Computed values

Calculations on rhombohedral Na2Li4Mg10O13 [R-3m] with r2SCAN+rVV10 yield a calculated bandgap of 0.00 eV.
With r2SCAN, we obtain for rhombohedral aluminum nitride [R-3] a calculated bandgap of 3.86 eV. Measurements on AlN (adamantine, P63mc) find a band gap of 6.2 eV (300 K).
Calculations on monoclinic NaLiTeS3 [P21/c] with r2SCAN yield a calculated bandgap of 1.78 eV.
Calculations on Ca4SnAs4 [P212121] with HSE06 yield a calculated bandgap of 1.31 eV.
With G0W0 with spin-orbit coupling, we obtain for alpha-PbO2-type GeO2 [Pbcn] a calculated bandgap of 4.51 eV. Measurements on GeO2 (rutile, P42/mnm) find a band gap of 4.6 eV (single crystal, spectroscopic ellipsometry).
Calculations on orthorhombic RaAgBiTe3 [Cmcm] with HSE06 yield a calculated bandgap of 1.63 eV.
Calculations on orthorhombic strontium indium sulfide [Fddd] with HSE06 yield a calculated bandgap of 3.22 eV.
Calculations on monoclinic Ti12O25 [C2/m] with HSE06 yield a calculated bandgap of 3.76 eV.
Calculations on trigonal HfBe2C2 [P-3m1] with HSE06 yield a calculated bandgap of 0.00 eV.
Calculations on monoclinic AgCd30CmTe24S8 [Cm] with HSE06 yield a calculated bandgap of 1.31 eV.
With HSE06, we obtain for tetragonal KMg4P3 [P4/mmm] a calculated bandgap of 1.87 eV.
With r2SCAN+rVV10, we obtain for orthorhombic CdZn3O4 [Pmn21] a calculated bandgap of 0.73 eV. When CdZn3O4 (alloy, P63mc) is measured, the band gap is 2.46 eV (film, near-band-edge luminescence).
With HSE06, we obtain for bulk Janus 2H-molybdenum sulfide selenide a calculated bandgap of 1.36 eV. In experiments on MoSeS (P3m1), the band gap is 1.96 eV (film, 1 layer, 13 K, scanning tunnelling spectroscopy).
Calculations on tetragonal GaAl5Sb4As2 [P-4m2] with HSE06 with spin-orbit coupling yield a calculated bandgap of 1.25 eV.
Calculations on Mg45Cd3N32 [R3] with HSEsol yield a calculated bandgap of 2.43 eV.
Calculations on Dy(CN2)F [Cmcm] with HSE06 (remark: 4f levels left out) yield a calculated bandgap of 4.08 eV.